First-principles data

We ran PBE+U on SrMn4AlO7 in Cmc21 and found that its net magnetization is 0.08 Bohr magnetons per atom.

When a sheet of Mn2VSbTe5 (+1% biaxial strain in its plane) is calculated with PBEsol, the net magnetization is 1.27 Bohr magnetons per atom.

When PtSnVSe6 in P3m1 (+1% (0001) biaxial strain) is calculated with r2SCAN, the net magnetization is 0.14 Bohr magnetons per atom.

When PdCo6 in C2/m (-3% (100) biaxial strain) is calculated with r2SCAN+rVV10, the net magnetization is 1.60 Bohr magnetons per atom.

We ran HSEsol on InCe3O in Pm-3m and found that its net magnetization is 0.67 Bohr magnetons per atom.

When PdFeB2 in Amm2 is calculated with r2SCAN, the net magnetization is 0.45 Bohr magnetons per atom.

We ran PBEsol on MnKS2 in C2/c ([100] axis strained by +1.6%, remaining dimensions unchanged) and found that its net magnetization is 0.50 Bohr magnetons per atom.

We ran SCAN on NbV2TiO8 in Pmmm and found that its net magnetization is 0.24 Bohr magnetons per atom.

We ran PBEsol on Sn2FeMn5 in Amm2 (uniaxial strain ∥ [010]: +2%) and found that its net magnetization is 1.21 Bohr magnetons per atom.

We ran r2SCAN on Co3Mn in R-3m and found that its net magnetization is 2.27 Bohr magnetons per atom. Experimentally, Co0.75Mn0.25 (alloy, Fm-3m) has a saturation moment per atom of 0.5 μB (magnetisation).

We ran revTPSS on ReSnSe4 in P2/m and found that its net magnetization is 0.18 Bohr magnetons per atom.

We ran PW91 on Fe4PtNi3 in I4/mmm (on the lattice of Fe4CoNi3) and found that its net magnetization is 1.51 Bohr magnetons per atom.

When vanadium diselenide in P-3m1 is calculated with r2SCAN+rVV10, the net magnetization is 0.34 Bohr magnetons per atom.

When perovskite-type Mn4C in Pm-3m (-1% biaxial strain in the (111) plane) is calculated with PBE (remark: doubtful), the net magnetization is 0.01 Bohr magnetons per atom.

We ran LDA on V3S4Se2 in P-3m1 (uniaxial strain ∥ [11-20]: +1.5%) (remark: doubtful) and found that its net magnetization is 0.01 Bohr magnetons per atom.

When V2PbP4O14 in P-1 is calculated with r2SCAN, the net magnetization is 0.19 Bohr magnetons per atom.

We ran PBE on BiInAu2Co in P3m1 and found that its net magnetization is 0.35 Bohr magnetons per atom.

When B2 FeCo (biaxially strained by -3% in the (001) plane, cell otherwise fixed) is calculated with PBE, the net magnetization is 2.17 Bohr magnetons per atom. When unstrained FeCo (Pm-3m) is measured, the saturation moment per atom is 2.4 μB (nearly complete atomic order).

We ran revPBE on NbCrS4 in Cmmm (FM state) and found that its net magnetization is 0.45 Bohr magnetons per atom.

We ran PBE on MnPbO4 in Cmmm (on the lattice of MnSnO4) and found that its net magnetization is 0.50 Bohr magnetons per atom.

When CoCu3 in Pmm2 is calculated with PBEsol, the net magnetization is 0.36 Bohr magnetons per atom.

We ran PBE on MnSiO4 in Cmmm (biaxially strained by +1% in the (001) plane, cell otherwise fixed) and found that its net magnetization is 0.00 Bohr magnetons per atom.

We ran PBE on CrLaGe3 in P63/mmc (uniaxial strain ∥ [11-20]: +3%) and found that its net magnetization is 0.26 Bohr magnetons per atom. When unstrained CrLaGe3 (hexagonal, P63/mmc) is measured, the saturation moment per atom is 0.24 μB (magnetization).

When HgNi4Fe3 in Pmmm is calculated with PBE, the net magnetization is 1.29 Bohr magnetons per atom.